Simulation summary

DFT (PBE) run on Ag2GeS3 [Cc, #9] finished: mean atomic volume = 22.9 A^3/atom [experiment: Ag2GeS3 (Cmc21): volume = 22.06 Å³/atom (diffraction)]
DFT (PBEsol) run on GaAuScY [P-43m, #215] finished: mean atomic volume = 20.5 A^3/atom
DFT (PBE) run on Y3LuO6 [R3], +1.2% biaxial strain in the (0001) plane finished: mean atomic volume = 14.6 A^3/atom
PET-OMAD-S (machine-learned potential) run on Al2Sc3BN6 [Cm, #8] finished: mean atomic volume = 11.9 A^3/atom
DFT (PBEsol) run on W3NbSi8 [Cmmm, #65] finished: mean atomic volume = 13.6 A^3/atom
MACE-MPA-0 (machine-learned potential) run on NiCo6Fe2Si3 [I4/mmm, #139], +1% axial strain in the [100] direction finished: mean atomic volume = 11.0 A^3/atom
DFT-LDA run on ordered Sn0.25Si0.75O2 [R3m, #160] finished: mean atomic volume = 19.0 A^3/atom
MACE-MPA-0 (machine-learned potential) run on NbK3O8 [I-42m, #121] finished: mean atomic volume = 16.3 A^3/atom
DFT (PBE) run on Hg4S2SeTe [P3m1, #156], P3m1 ordering, 30% unlike pairs finished: mean atomic volume = 30.3 A^3/atom
DFT (PBE) run on ZnIr2B2 [I4/mmm, #139], biaxial ε∥ = -2.4%, (001) plane finished: mean atomic volume = 11.1 A^3/atom [experiment: unstrained ZnIr2B2 (I4/mmm): volume = 11.08 Å³/atom (diffraction)]
MACE-MPA-0+D3(BJ) (machine-learned potential) run on ordered Mg0.25Zn0.75O [P3m1, #156], 6 GPa finished: mean atomic volume = 11.6 A^3/atom
PET-OMAD-S (machine-learned potential) run on beta-trigermanium tetranitride [P6_3/m, #176] finished: mean atomic volume = 12.4 A^3/atom